Simulation summary

| crystal | space group | system | observed | method | remark | result |
|---|---|---|---|---|---|---|
| tetragonal hafnia (HfO<sub>2</sub>) | I4<sub>1</sub>/amd | lattice fixed to that of TiO<sub>2</sub> | unstrained HfO2 (monoclinic, P21/c): smallest direct gap 5.61 eV (powder, 300 K, diffuse reflectance) | GW (G0W0@PBE) | - | calculated smallest direct gap 6.551 eV |
| tetragonal In<sub>2</sub>GaAlSb<sub>4</sub> | P-42m | - | - | PBE | doubtful: the k-mesh, or the interpolation on it, may be too coarse | shear modulus (Hill average) 18.98 GPa; Young's modulus (Hill average) 49.40 GPa; elastic constant C11 58.90 GPa; elastic constant C12 34.93 GPa; Poisson's ratio (Hill average) 0.302; Vickers hardness (empirical estimate) 2.865 GPa |
| rhombohedral ScCdInO<sub>4</sub> | R3m | biaxial ε<sub>∥</sub> = +0.8%, (0001) plane | - | PBEsol | - | strain normal to the (0001) plane -0.666 % |
| monoclinic Pb<sub>3</sub>ZrTi<sub>2</sub>O<sub>9</sub> | Pm | biaxial ε<sub>∥</sub> = +1%, (010) plane | - | PBEsol | - | lattice constant a 5.846 Å; lattice constant b 3.936 Å; lattice constant c 9.025 Å; density 7.903 g/cm³; mean distance to the nearest neighbour 2.020 Å; shortest distance from Ti to its first shell of neighbours 1.746 Å |